{"compound": "monoclinic SnSi3Ge3C", "space_group": "Cm, #8", "method": "HISS", "theoretical band gap [eV]": 0.00}
{"compound": "Li2O", "space_group": "Fm-3m", "system": "+1% uniaxial strain along [001], other dimensions held", "method": "hybrid DFT (HSE06)", "theoretical band gap [eV]": 6.56, "experiment": "unstrained Li2O (Fm-3m): band gap 8.0 eV (single crystal)"}
{"compound": "monoclinic Sr4ZnCdBi4", "space_group": "Cm, #8", "method": "DFT (r2SCAN)", "theoretical band gap [eV]": 0.34}
{"compound": "triclinic KSnS3", "space_group": "P-1, #2", "system": "(001)-plane biaxial strain: -3%", "method": "DFT (r2SCAN)", "theoretical band gap [eV]": 1.68}
{"compound": "trigonal Ba2Ni2Pt", "space_group": "P-3m1, #164", "method": "hybrid DFT (HSE06)", "theoretical band gap [eV]": 0.00}
{"compound": "monoclinic Zn5Se3STe", "space_group": "Cm, #8", "system": "(001)-plane biaxial strain: +1%", "method": "evGW0@r²SCAN", "theoretical band gap [eV]": 2.45}
{"compound": "fluorite CaF2", "system": "(110)-plane biaxial strain: +2%", "method": "revPBE0", "theoretical band gap [eV]": 10.28, "experiment": "unstrained CaF2 (Fm-3m): band gap 12.0 eV"}
{"compound": "tetragonal SrBaTi2N4", "space_group": "P4mm, #99", "method": "DFT (r2SCAN)", "theoretical band gap [eV]": 1.11}
{"compound": "Rh2O3(II)-type In2O3", "method": "GW (G0W0@PBE)", "theoretical band gap [eV]": 1.87, "experiment": "In2O3 (Ia-3): band gap 2.6 eV"}
{"compound": "zinc blende MgTe", "method": "hybrid DFT (HSE06)", "theoretical band gap [eV]": 3.26, "experiment": "band gap 3.6 eV"}
{"compound": "orthorhombic ScTaN2O", "space_group": "Pmc2_1, #26", "method": "DFT (LDA)", "theoretical band gap [eV]": 1.32}
{"compound": "monoclinic WCu4", "space_group": "C2/m, #12", "method": "hybrid DFT (HSE06)", "theoretical band gap [eV]": 0.00}
{"compound": "rhombohedral B5P3NSb", "space_group": "R3m, #160", "method": "hybrid DFT (HSE06)", "theoretical band gap [eV]": 0.00}
{"compound": "tetragonal Ti2NiPd", "space_group": "P4mm, #99", "method": "SCAN", "theoretical band gap [eV]": 0.00}
{"compound": "rhombohedral Hg3ZnSTe3", "space_group": "R3m, #160", "method": "r²SCAN0", "theoretical band gap [eV]": 1.33}
{"compound": "trigonal Cu2GaAl2", "space_group": "P-3m1, #164", "method": "hybrid DFT (HSE06)", "theoretical band gap [eV]": 0.00}
{"compound": "cubic Pt7Zn", "space_group": "Fm-3m, #225", "method": "MS2", "theoretical band gap [eV]": 0.00}
{"compound": "rhombohedral Na2PbCdCl6", "space_group": "R3, #146", "system": "ε_[1-100] = +0.5%, uniaxial", "method": "hybrid DFT (HSE06)", "theoretical band gap [eV]": 4.57}
{"compound": "monoclinic Zr2Te3SeCl4", "space_group": "Cm, #8", "method": "BEEF-vdW", "theoretical band gap [eV]": 0.73}
{"compound": "rhombohedral CdMg3O4", "space_group": "R-3m, #166", "method": "WC", "theoretical band gap [eV]": 2.34}
{"compound": "LaAu", "space_group": "Cmcm", "method": "HISS+SOC", "theoretical band gap [eV]": 0.00}
{"compound": "monoclinic LaHSe2", "space_group": "P2_1/m, #11", "system": "keeping the LaHS2 lattice", "method": "DFT (r2SCAN)", "theoretical band gap [eV]": 1.94}
{"compound": "orthorhombic InAl3As4", "space_group": "Pmm2, #25", "method": "DFT (r2SCAN)", "theoretical band gap [eV]": 1.70}
{"compound": "BaSrW2O8", "space_group": "I-4m2", "method": "DFT (LDA)", "theoretical band gap [eV]": 4.54}
{"compound": "tetragonal Ba2HfS4", "space_group": "I4/mmm, #139", "method": "HISS+SOC", "theoretical band gap [eV]": 2.04}
{"compound": "titanite-type CaSi2O5", "method": "r²SCANh", "theoretical band gap [eV]": 6.77}
{"compound": "monoclinic Ti10CdIn", "space_group": "C2/m, #12", "method": "hybrid DFT (HSE06)", "theoretical band gap [eV]": 0.00}
{"compound": "rhombohedral V3Mo3Au2", "space_group": "R32, #155", "system": "keeping the V3Mo3Ni2 lattice", "method": "DFT (r2SCAN)", "theoretical band gap [eV]": 0.00}
{"compound": "tetragonal Al2SiS", "space_group": "I-42d, #122", "system": "under uniaxial strain of +2% in the [100] direction, other dimensions fixed", "method": "DFT (LDA)", "theoretical band gap [eV]": 1.16}
{"compound": "trigonal Cd2Hg3Zn3Te8", "space_group": "P3m1, #156", "method": "hybrid DFT (HSE06)", "theoretical band gap [eV]": 0.77}
{"compound": "Cr2InB2", "space_group": "Cmmm", "system": "+3% uniaxial strain along [010]", "method": "hybrid DFT (HSE06)", "theoretical band gap [eV]": 0.00}
{"compound": "hexagonal RbZnSb", "space_group": "P-6m2, #187", "method": "hybrid DFT (HSE06)", "theoretical band gap [eV]": 1.03}